DFT results

r2SCAN meta-GGA run on rock salt titanium nitride, uniaxial strain ∥ [001]: -1.5% finished: average volume per atom = 9.4 Å³/atom [observed: unstrained TiN (Fm-3m): volume 9.49 Å³/atom (diffraction)]
DFT (PBE) run on MnFePtNi in Pmmm finished: average volume per atom = 13.1 Å³/atom
DFT-LDA run on Ga2PAs in Ima2 finished: average volume per atom = 21.2 Å³/atom
SevenNet-l3i5 (machine-learned potential) run on cadmium sulfide in P6_3mc, (10-10)-plane biaxial strain: -0.5% finished: average volume per atom = 26.1 Å³/atom [observed: unstrained CdS (F-43m): volume 24.81 Å³/atom (diffraction)]
Stillinger-Weber (force field) run on Cd2SSe in P3m1, (11-20)-plane biaxial strain: +1.5% finished: average volume per atom = 26.8 Å³/atom
PBE+U run on Gd4Pt7Si2 in Pbam finished: average volume per atom = 18.9 Å³/atom
DFT (PBE) run on FeNi3B3 in Cc, (001)-plane biaxial strain: +1.6% finished: average volume per atom = 8.7 Å³/atom
MACE-MPA-0 (machine-learned potential) run on RuCoSi2 in P2_1, (001)-plane biaxial strain: -1% finished: average volume per atom = 11.9 Å³/atom
DFT-LDA run on Mg2Cd3Zn3O8 in P3m1, uniaxial strain ∥ [0001]: +1.2% finished: average volume per atom = 13.0 Å³/atom
SevenNet-0 (machine-learned potential) run on Bi3V3N8 in Pm, uniaxial strain ∥ [100]: -2.4% finished: average volume per atom = 16.9 Å³/atom
DFT (PBEsol) run on tetragonal PbVO3, (001)-plane biaxial strain: +2.25% finished: average volume per atom = 13.1 Å³/atom [observed: unstrained PbVO3 (P4mm): volume 13.45 Å³/atom (90 K, diffraction)]
DFT-LDA run on 24R-SiC in R3m, at 6 GPa finished: average volume per atom = 10.0 Å³/atom [observed: SiC (24-layer polytype, R3m) at ambient pressure: volume 10.37 Å³/atom (diffraction)]
DFT (PBE) run on CdMn2ZnSe4 in Pm finished: average volume per atom = 25.6 Å³/atom
DFT (PBE) run on alpha-Ti in P63/mmc finished: average volume per atom = 17.3 Å³/atom [observed: volume 17.66 Å³/atom (diffraction)]
DFT (PBEsol) run on defect chalcopyrite zinc gallium selenide in I-4, (001)-plane biaxial strain: -1% finished: average volume per atom = 23.3 Å³/atom
PET-MAD-S 1.6 (machine-learned potential) run on Sn9Si3O16 in C222, +1.5% biaxial strain in the (001) plane finished: average volume per atom = 14.7 Å³/atom
r2SCAN meta-GGA run on stannite-type Cu2CoSiS4 finished: average volume per atom = 17.5 Å³/atom [observed: volume 17.87 Å³/atom (diffraction)]
r2SCAN meta-GGA run on InAlPSb in P3m1, (10-10)-plane biaxial strain: -1.6% finished: average volume per atom = 26.7 Å³/atom
PBE+D3(BJ) run on KYInTaO6 in P4mm finished: average volume per atom = 13.5 Å³/atom
DFT-LDA run on ZrSiC2 in R3m, uniaxial strain ∥ [0001]: +2.25% finished: average volume per atom = 13.0 Å³/atom
r²SCAN+rVV10 run on demicheleite-(I) (bismuth sulfoiodide), uniaxial strain ∥ [100]: -3% finished: average volume per atom = 30.5 Å³/atom [observed: unstrained BiSI (Pnma): volume 29.62 Å³/atom (diffraction)]
DFT (PBE) run on SnSi3C2Ge2 in Cm, +1% uniaxial strain along [100] finished: average volume per atom = 17.2 Å³/atom
PET-OMat-S (machine-learned potential) run on BaAgAs in P6_3/mmc finished: average volume per atom = 28.5 Å³/atom [observed: volume 27.32 Å³/atom (diffraction)]
PET-OMAD-S (machine-learned potential) run on Ge2SiN4 in R3m finished: average volume per atom = 9.4 Å³/atom